DFT results

Crystal & Space group & System & Method & Result & lab value \\
\hline
hexagonal cadmium selenide & P6$_{3}$/mmc & - & r²SCAN & volume per atom 27.4 Å³ per atom & CdSe (P63mc): volume 28.05 Å³/atom (diffraction) \\
monoclinic As1 Ca4 Nb1 S8 & C2/m & - & GGA-PBE & wavenumber of the lowest-lying optical phonon at the Brillouin zone centre (negative if imaginary) -216.4 cm-1 & - \\
α-tin & - & -1.5% [111] uniaxial strain & GFN1-xTB (tight binding) & energy difference ΔE with respect to the unstrained lattice 1.774 meV/atom; stress along the uniaxial loading direction (positive for tension) -1.076 GPa & - \\
MgTiAgTl & F-43m & on the lattice of MgHfAgTl & LDA & N(E$_{F}$) 0.713 states/eV per atom; average band velocity magnitude at E$_{F}$ 2.576 10⁵ m/s; maximum spin magnetic moment on a single atom 0.001 μ_B & - \\